Calculated properties

* V₃Zr₂ErB₅ (P6₃/mmc): PBE average volume per atom 14 Å^3/atom
* FeSe (P6₃mc): PBE (remark: not the ground state) average volume per atom 22 Å^3/atom; vs measured: FeSe (P4/nmm): volume = 19.65 Å³/atom (293 K, diffraction)
* Zn2SSe (P-4m2): PET-OMAD-S (machine-learned potential) average volume per atom 21 Å^3/atom
* wurtzite ZnTe (P63mc): PBE average volume per atom 29 Å^3/atom; vs measured: volume = 27.59 Å³/atom (diffraction)
* ReZnSr₂O₆ (Fm3̄m): PBE average volume per atom 13 Å^3/atom; vs measured: ReZnSr2O6 (I4/m): volume = 12.46 Å³/atom (diffraction)
* cubic AlAs, ε_biax = -2% in the (001) plane: PBE average volume per atom 23 Å^3/atom; vs measured: unstrained AlAs (F-43m): volume = 22.67 Å³/atom (diffraction)
* Bi₂TiLa₃O₉ (Cmmm): PBEsol average volume per atom 15 Å^3/atom
* Au₃Sb₂Sn (Cmmm): AM05 average volume per atom 22 Å^3/atom